Task: estimate the PBEsol result for GaSc4Y3N8 [#47] (+2% uniaxial strain along [100]).
Answer: volume 12.4 Å³ per atom

Task: estimate the r2SCAN+D3(BJ) result for cubic lanthanum sesquioxide [#206] (+2.4% biaxial strain in the (111) plane).
Answer: volume 18.7 Å³ per atom
In the lab, unstrained La2O3 (Ia-3) shows a volume of 18.62 Å³/atom (diffraction).

Task: estimate the MACE-MPA-0 (machine-learned potential) result for Sr2RuHfO6 [I4/m].
Answer: volume 13.3 Å³ per atom

Task: estimate the PET-OMat-S (machine-learned potential) result for Al4CuNi2Co [#47] (+1.5% uniaxial strain along [001]).
Answer: volume 12.2 Å³ per atom

Q: What does GFN1-xTB (tight binding) give for AlGaAs2 [#31]?
A: The volume is 22.8 Å³ per atom.

Q: What does LDA give for SnCuO2 [#99] (+3% biaxial strain in the (001) plane)?
A: The volume is 14.5 Å³ per atom.

Q: What does PBE give for cubic perovskite potassium trifluoromagnesate?
A: The volume is 13.3 Å³ per atom.
When it is measured, the volume is 12.70 Å³/atom (diffraction).

Task: estimate the MACE-MPA-0 (machine-learned potential) result for wurtzite aluminium nitride [#186] (-2% biaxial strain in the (0001) plane).
Answer: volume 10.4 Å³ per atom
Experimentally, unstrained AlN (P63mc) has a volume of 10.43 Å³/atom (diffraction).